DFT results

Pb3SnF10 [#47]; PET-MAD-S 1.6 (machine-learned potential); volume 14 Å³/atom
Rb2TaNbO6 [Pmm2], at 5 GPa; GGA-PBE; volume 13 Å³/atom
L10 NiFe [P4/mmm]; GGA-PBE; volume 11 Å³/atom; vs experimental value: volume 11.49 Å³/atom (diffraction)
ordered TaAs0.5P0.5 [#187], P-6m2 order with 62% unlike pairs; PET-OMAD-S (machine-learned potential); volume 16 Å³/atom